Simulation summary

Ti4VCN4 (Immm) (-1% biaxial strain in the (001) plane) was studied in r²SCAN, where its longest center-to-vertex distance in the Ti coordination polyhedron equals 2.145 angstrom and its ε<sub>zz</sub> (z normal to the (001) plane) equals 0.612 %.
4H-GaSe (-1.2% biaxial strain parallel to (0001)) was studied in PBE+D3(BJ), where its mean atomic volume equals 24.1 A^3/atom. As measured, unstrained GaSe (P63mc) has a volume of 24.41 Å³/atom (diffraction).
As1 Br3 Mg2 Pb1 (No. 123) was studied in LDA, where its ΔH<sub>f</sub> equals -1.02 eV per atom.
Within PET-OMat-S (machine-learned potential), Ge1 Sb1 Sc1 Te4 (No. 119) is found to have a mean atomic volume of 30.8 A^3/atom.